Calculated properties

Q: What does r2SCAN+rVV10 give for the (0001) surface of Ti2CdC (P63/mmc)?
A: The surface energy γ is 1.81 J/m^2.

Task: estimate the r2SCAN result for B2 Rh3 Sc1 (#191).
Answer: E$_f$ -0.71 eV per atom

Q: What does r2SCAN give for B2 TiCo (Pm-3m)?
A: The net spin moment is 0.45 Bohr magnetons per atom.

Task: estimate the DFT code (LDA) result for NbC on nitride planes Al·Al·Al·Al·Al·Al·Al·Al·Al on GaN at −0.5% strain, In in channel plane 4 (remark: planes in order from the GaN).
Answer: sheet density 12.1 10¹²/cm², buckling height of the least buckled nitride plane 0.56 angstrom, electron gas depth 7.65 angstrom and subband spacing 1.05 eV

Q: What does r2SCAN+rVV10 give for α-ZrNCl (Pmmn)?
A: The volumetric mass density is 3.96 g cm⁻³, the formation energy with respect to competing phases is 59 meV atom⁻¹ and the cohesive energy (E$_{coh}$) is 6.16 eV per atom.

Q: What does VASP (PBE) give for 3C-BP (thickness 6 µm, doping 1e16 cm⁻³)?
A: The electrical breakdown voltage is 149 V, the maximum electric field at breakdown is 0.759 MV/cm, the field at which the electron impact ionization coefficient reaches 10⁴ cm⁻¹ is 0.759 MV/cm and the drift velocity of electrons at breakdown is 1.31 10⁷ cm/s.

Q: What does HSE06 give for PbHfO4 (I41/a)?
A: The calculated band gap is 2.90 eV.

Q: What does r2SCAN give for Ga1 Nb5 Sn3 (#193)?
A: The volume is 18.6 Å³ per atom.

Task: estimate the r2SCAN result for Ba2 Cu13 Sc2 (#164).
Answer: volumetric mass density 5.92 g cm⁻³, formation energy with respect to competing phases 56 meV atom⁻¹, cohesive energy (E$_{coh}$) 3.76 eV per atom and Fermi-level density of states 0.69 per eV per atom

Experimentally, Mn2B (I4/mcm) has a density of 7.19 g/cm³ (CuAl2 type, X-ray density, X-ray diffraction).
Q: What does PBE give for Mn2B (I4/mcm)?
A: The volumetric mass density is 7.55 g cm⁻³, the formation energy with respect to competing phases is 5 meV atom⁻¹, the cohesive energy (E$_{coh}$) is 5.08 eV per atom and the Fermi-level density of states is 0.60 per eV per atom.

Task: estimate the r2SCAN+U ΔSCF, scaled to measurement result for Ba1 I3 Na1 (#148).
Answer: estimated E$_{abs}$ (Eu²⁺, lowest 4f→5d) 3.00 eV

Q: What does PBE give for Nb1 Rh1(100) (#51)?
A: The vacuum work function is 4.24 eV.

Q: What does PBE give for C2 Li1 (#191)?
A: The volume is 6.8 Å³ per atom.

As measured, AgReO4 (I41/a) has a volume of 14.18 Å³/atom (297 K, diffraction).
Task: estimate the r2SCAN result for scheelite-type silver(I) perrhenate.
Answer: volume 13.9 Å³ per atom

Task: estimate the DFT code (PBE) result for Ag(100)|NiO|NiO at −1.2% strain.
Answer: work function (WF) 4.17 eV, ΔE$_{ord}$ 110 meV, film force per unit width 1.33 N/m and interface separation work (W$_{sep}$) 0.806 J/m^2

Q: What does our DFT code (PBEsol) give for Si: the Si(001) surface with 3 Ge added, structure 4a8eaf?
A: The E − E$_{start}$ is -0.74 eV.

Task: estimate the r2SCAN+rVV10 result for Cu1 K1 P1 Rb1 (#57).
Answer: volume 26.9 Å³ per atom

Q: What does r2SCAN+rVV10 give for Mg1 N2 Ti1 (#166)?
A: The volumetric mass density is 4.28 g cm⁻³, the formation energy with respect to competing phases is -126 meV atom⁻¹ and the cohesive energy (E$_{coh}$) is 5.71 eV per atom.

Task: estimate the r2SCAN result for Ba1 Bi1 F6 Tl1 (#63).
Answer: volume 18.3 Å³ per atom

Task: estimate the r2SCAN result for Al3 La1 Pd2 (#191).
Answer: E$_f$ -0.88 eV per atom

Task: estimate the r2SCAN result for InAsO4·H2O (P-1).
Answer: E$_f$ -1.42 eV per atom

Q: What does HSE06 defect energies in mass action give for aluminum-doped 4H-SiC with a doping concentration of 10^20.4 cm⁻³, grown at 2200 °C, an anion share of 1 and a hydrogen pressure of 10^−1 bar (remark: hydrogen from H2 or its compound with the anion, whichever gives it the lower chemical potential)?
A: The log₁₀(p/cm⁻³) is 19.55 and the chemical-potential supersaturation is 0.0991 eV.

Q: What does r2SCAN give for Y3Rh2Cu2Zn4 (Immm)?
A: The volumetric mass density is 7.31 g cm⁻³, the formation energy with respect to competing phases is 67 meV atom⁻¹, the cohesive energy (E$_{coh}$) is 3.85 eV per atom and the Fermi-level density of states is 0.45 per eV per atom.

Task: estimate the HSE06 result for F2 O1 Zn2 (#164).
Answer: calculated band gap 4.13 eV

Q: What does PBE0 give for ordered RaTe$_{0.5}$Se$_{0.5}$ (#166)?
A: The E$_g$ (PBE0) is 3.30 eV.

Q: What does r2SCAN give for GaAlO3 (Pna21) (remark: without LO-TO splitting)?
A: The top zone-centre optical mode is 855 cm^-1.

Task: estimate the VASP (mBJ) result for the Ga$_3$InAs$_4$ system at a strain level of +1.2 percent.
Answer: B_rad 0.580 10⁻¹⁰ cm³/s, log10 of the direct electron Auger coefficient C$_n$ -30.38 cm⁶/s and min(E$_X$, E$_L$) − E$_Γ$ 0.477 eV

Task: estimate the an optimally tuned hybrid with spin-orbit coupling result for Ba2 I1 P7 (#11).
Answer: calculated band gap 2.57 eV

Q: What does r2SCAN give for O1 Ra1 S1 Zn1 (#63)?
A: The net spin moment is 0.00 Bohr magnetons per atom.

Q: What does VASP (PBEsol with hybrid band edges) give for CuI (dopant: Se, doping density: 10^15/cm³, growth: 250 °C at anion share 0.85)?
A: The log₁₀(p/cm⁻³) is 18.97, the decimal logarithm of the compensation charge density in cm⁻³ is 16.99 and the chemical-potential supersaturation is -0.0612 eV.

Q: What does r2SCAN give for NdFeSi (P4/nmm) (no spin)?
A: The volumetric mass density is 6.61 g cm⁻³ and the Fermi-level density of states is 0.942 per eV per atom.

Q: What does our DFT code (r2SCAN) give for WS$_2$ (dopant: Nb, doping density: 10^20/cm³, growth: 900 °C at anion share 0.7) (remark: an upper limit)?
A: The decimal logarithm of the compensation charge density in cm⁻³ is 12.